formula & space group & case & theory & remark & result & observed \\
\hline
Ru$_2$ZnGe & #123 & - & SevenNet-l3i5 (machine-learned potential) & - & atomic volume 14.1 Å³/atom & - \\
Ba$_2$ZrSnO$_6$ & #123 & Sb substitutional on Sn, 1 in 4 & PBEsol & doubtful: it includes the strain energy of another functional's geometry & substitution energy 1.48 eV & - \\
Si6CN7 & Pm & close pair & LDA & doubtful: the moment doesn't fit the electron count, so bands are partly filled on this k-mesh & M$_{tot}$ per cell 1.508 μ_B; largest local magnetic moment (spin contribution) 0.351 μ_B & - \\
Ga$_7$AsP$_3$Sb$_3$ & #146 & - & HSEsol & - & calculated band gap 1.19 eV & - \\
Hf$_3$S$_4$Se$_2$ & - & Br substitutional on S (site 1 of 2) in a sheet, 8.33% Br & PBEsol & doubtful & electron work function 5.04 eV & - \\
BaBrI & - & sheet & PBEsol & doubtful & EA 2.72 eV & - \\
H$_4$CoO$_2$Cl$_2$ & #12 & - & r2SCAN & doubtful: two programs disagree under PBEsol & lattice parameter a 7.413 Å; cell parameter along the c axis 3.522 Å & a = 7.315, b = 8.544, c = 3.581 Å (electron diffraction, on the paper's own axes) \\
Zn5S2SeTe2 & Imm2 & (010) surface, 8.2 Å film & PET-OMat-S+D3(BJ) (machine-learned potential) & - & surface energy γ 0.50 J/m^2 & - \\